DFT results

Within HSE06@PBE, α-plumbous oxide (#129) (under biaxial strain of -0.5% in the (001) plane) is found to have a calculated E_gap of 1.92 eV. Experiment gives unstrained PbO (tetragonal alpha-PbO, P4/nmm) a band gap of 1.9 eV (optical measurement).

Within PBE, Mg2WGeO6 (R3) is found to have a density of 5.827 g/cc, a mean nearest-neighbour distance of 1.995 Å, a lattice parameter along the a axis of 5.363 Å, a cell length c of 13.77 Å and an average of the 6 shortest interatomic distances from the W site of 1.960 Å.

Within PBEsol, lanthanum lutetium oxide (#12) is found to have an enthalpy of formation of -3.51 eV atom⁻¹.

MoSi₄C₅ (#156) was studied in GFN1-xTB (tight binding) (remark: without LO-TO splitting), where its ω_max(Γ) equals 776 cm^-1.

Within PBE, SrSnS₃ (#62) is found to have an enthalpy of formation of -1.01 eV atom⁻¹.

Within PBEsol+U, delafossite copper indium oxide (#166) (under biaxial strain of -3% in the (0001) plane) is found to have a calculated E_gap of 0.66 eV.

ScAl₃O₆ (#146) was studied in PBEsol, where its mean atomic volume equals 9.4 Å^3/atom.

Within PBE, BaZr₂O₅ (#12) is found to have an enthalpy of formation of -3.28 eV atom⁻¹.